According to DFT (LDA), a sheet of In2SeS (R3m) (4 layers) (remark: doubtful) has an ionization potential (IP) of 5.34 eV. At the SevenNet-l3i5 (machine-learned potential) level, tetragonal AgCsO (I4/mmm) shows an elastic stiffness c44 of 6.16 GPa, a Poisson's ratio (Voigt–Reuss–Hill average) of 0.332, an isotropic aggregate V_P of 2.614 km/s, a polycrystalline shear wave velocity of 1.311 km/s and a Θ_D (elastic) of 143.1 K. According to PET-MAD-S 1.6 (machine-learned potential), monoclinic C2Ge2PbSi3 (Pm) (remark: doubtful: it relaxed to a cell whose proportions differ from the given one's by over 8%) has a Θ_D (elastic) of 323.3 K. According to mBJ, monoclinic MgO6Si2Zn (C2/c) has an electron band mass of 0.50 m_0. At the DFT-PBEsol level, the (110) surface of L10 CoNi (P4/mmm) (6.9 Å film) shows a surface formation energy of 2.78 J/m². According to HSE03, a tetragonal N2ScY(110) slab (P4/mmm) (7.1 Å slab) has an electron affinity of 2.65 eV. According to DFT (LDA), monoclinic Sb3ScSe2Te4 (Pm) (remark: doubtful: it includes the strain energy of another functional's geometry) has a formation energy from the elements of -0.48 eV/atom. According to DFT-PBEsol, monoclinic GeN4Sn2 (P21/m) has a shortest interatomic contact of 1.832 angstrom. According to SevenNet-l3i5+D3(BJ) (machine-learned potential), orthorhombic Bi2Cl2IP (Pmn21) has a formation energy from the elements of -0.62 eV/atom. According to DFT-PBE, a tetragonal Lu2N4O3Si3(100) slab (P-421m) (11.4 Å slab) has an electron affinity of 3.29 eV. At the DFT-PBE level, a rhombohedral F4InNa(11-20) slab (R-3m) (5.8 Å slab) shows an electron affinity of 4.49 eV. At the DFT-PBE level, trigonal ordered Al0.5Ga0.5N (P3m1) shows a theoretical minimum direct energy gap of 2.696 eV. According to PET-OMat-S (machine-learned potential), a rutile O2V(100) slab (4.5 Å slab) has a surface formation energy of 1.01 J/m². According to DFT-PBE, a NaTl-type LiZn(111) slab (Fd-3m) (7.0 Å slab) (remark: doubtful) has a N(E) within ~0.2 eV of E_F of 0.342 states/eV per atom. According to PBE0@PBE, a hexagonal CdS(11-20) slab (8.4 Å slab) has a theoretical minimum direct energy gap of 3.421 eV. Measurements on bulk CdS (P63mc) find a band gap of 2.42 eV. At the PBE+D3(BJ) level, Bi_W (site 2 of 2) in trigonal Mo2SSe7W2 (P3m1) (1 of 6 replaced) shows a theoretical HOMO-LUMO energy gap ΔE_HL of 0.000 eV.